Fe2Ge3 (space group P-4c2) by optB86b-vdW => a-axis lattice constant 5.504 angstrom, length of lattice vector c 8.930 angstrom [experiment: a = 5.585, c = 8.94 Å]
CrB-type niobium monoboride by HSE06+D3 => a-axis lattice constant 3.240 angstrom, lattice parameter b 8.600 angstrom, length of lattice vector c 3.122 angstrom [experiment: a = 3.298, b = 8.724, c = 3.166 Å (diffraction, on the paper's own axes)]